{"formula": "MnSeO₄", "sg": "Cmcm", "case": "-0.75% biaxial strain in the (001) plane", "xc": "HSE06", "largest on-site spin moment [μB]": 4.596, "lab value": "unstrained MnSeO4 (α, NiSO4 type, Cmcm): ordered moment = 4.76 μB (for Mn, 5 K, neutron diffraction)"}
{"formula": "Sn₅Pt₂", "sg": "R-3m", "xc": "GGA-PBEsol", "DOS near E_F (about ±0.2 eV) [states/eV per atom]": 0.387, "G_VRH [GPa]": 30.04, "Young's modulus E in the Hill approximation [GPa]": 81.14, "single-crystal elastic constant C11 [GPa]": 132.9, "single-crystal elastic constant C12 [GPa]": 72.40, "single-crystal elastic constant C13 [GPa]": 69.37}
{"formula": "Co₂W", "sg": "Fd-3m", "case": "spins ferromagnetic", "xc": "LDA (VWN)", "magnetization M [μ_B/atom]": 0.0}
{"formula": "BiKF₆", "sg": "R-3", "xc": "N12", "remark": "without LO-TO splitting", "highest-frequency Γ mode without LO–TO splitting [1/cm]": 536}
{"formula": "MgNi₁₂Si₃", "sg": "P4/mmm", "xc": "WC", "magnetization M [μ_B/atom]": 0.0}
{"formula": "Hf2TaSe6", "sg": "R-3", "case": "+0.8% biaxial strain in the (0001) plane", "xc": "r²SCAN+D3(BJ)", "DOS near E_F (about ±0.2 eV) [states/eV per atom]": 0.426, "strain energy E_s [meV per atom]": 1.426, "mean in-plane stress σ_∥ (positive = tensile) [GPa]": 1.218}
{"formula": "LaSrO2Br", "sg": "I4mm", "xc": "revTPSS", "enthalpy of formation [eV atom⁻¹]": -3.0}
{"formula": "C₁₂H₄P₂Se₂", "sg": "P-1", "case": "at 2 GPa", "xc": "HSE06+D3", "theoretical E_g^dir [eV]": 1.174}
{"formula": "AuSnBi", "sg": "P-43m", "xc": "TM", "remark": "doubtful: it includes the strain energy of another functional's geometry", "enthalpy of formation [eV atom⁻¹]": 0.0}
{"formula": "K2HfHF5", "sg": "Amm2", "xc": "rSCAN", "strong-absorption onset (α = 10 μm⁻¹) [eV]": 5.787, "reflectance R at λ = 589 nm [%]": 5.448, "n at 589 nm": 1.609, "imaginary refractive index (589 nm)": 0.000, "n at 193 nm": 1.539, "imaginary refractive index (193 nm)": 0.806}
{"formula": "Ga₆Ba₄O₁₂S", "sg": "I-43m", "case": "on the lattice of Sr4Ga6O12S", "xc": "DD-r²SCANH", "theoretical band-gap energy [eV]": 5.0}
{"formula": "Cr₂Ti₂HfN₅", "sg": "R3m", "case": "+1.6% biaxial strain in the (0001) plane", "xc": "HSE12", "magnetization M [μ_B/atom]": 0.5}
{"formula": "AlFe₃Ge₂", "sg": "P6/mmm", "xc": "GGA-PBEsol", "mean atomic volume [A^3/atom]": 14}
{"formula": "Pb₃MgS₂Se₂", "sg": "R-3m", "xc": "SevenNet-l3i5 (machine-learned potential)", "mean atomic volume [A^3/atom]": 26}
{"formula": "SnTi₄Sb", "sg": "P-6m2", "xc": "LDA", "DOS near E_F (about ±0.2 eV) [states/eV per atom]": 1.161}
{"formula": "PdS", "sg": "P63/mmc", "xc": "MACE-MPA-0 (machine-learned potential)", "remark": "without LO-TO splitting", "highest-frequency Γ mode without LO–TO splitting [1/cm]": 200, "lab value": "PdS (tetragonal PdS, P42/m): highest zone-centre phonon = 400.1 cm⁻¹ (ceramic, 10 K, Raman scattering)"}